Computed values

Calculations on ScTaCoSi2 (space group C2/m) (at 4 GPa) with DFT (r2SCAN) yield a volume of 14.4 Å³ per atom. With PET-OMat-S (machine-learned potential), we obtain for FeSc2SrO6 (space group No. 148) a volume of 13.5 Å³ per atom. In the lab, C10H4N4S4 (P21/c) at ambient pressure shows an optical gap of 2.61 eV (powder, diffuse reflectance). With rVV10, we obtain for C10H4N4S4 (space group P21/c) (at 6 GPa) a computed band gap of 1.14 eV. Calculations on Mn2CaTl2Te4 (space group No. 12) with PET-OMat-S (machine-learned potential) yield a shear modulus (Hill average) of 9.35 GPa, a Young's modulus (Hill average) of 24.03 GPa, a Poisson's ratio (Hill average) of 0.285, a longitudinal speed of sound in a polycrystal of 2.299 km/s, a transverse speed of sound in a polycrystal of 1.261 km/s and an elastic Debye temperature of 129.8 K. Calculations on CoMn5Si6 (space group No. 71) with DFT (PBEsol) (remark: not the ground state) yield a net magnetic moment of 0.66 μB per atom. Calculations on MgHgCdS3 (space group P3m1) (on the lattice of MgHgZnS3) with GW (G0W0 from PBE) yield a computed smallest direct gap of 1.567 eV. Calculations on Cu2SiTe3 (space group Cc) with hybrid DFT (HSE06) yield a mean distance from the Te site to its 4 nearest neighbours of 2.576 Å. Calculations on CBrN (space group No. 59) with optB88-vdW yield a computed band gap of 4.96 eV. With BEEF-vdW, we obtain for TaW3B4 (space group No. 38) (ε_biax = +3% in the (100) plane, all other strains zero) a computed band gap of 0.00 eV. Calculations on GeSi5 (space group No. 164) (ε_[0001] = -1%, uniaxial) with Tersoff (force field) (remark: without LO-TO splitting) yield a highest zone-center phonon frequency of 536 cm⁻¹. With vdW-DF-C09, we obtain for Ta2CaO6 (space group No. 12) a mean electron effective mass of 1.16 electron masses. Calculations on Cu3KRb2P2 (space group No. 166) with DFT (PBEsol) yield a volume of 24.3 Å³ per atom.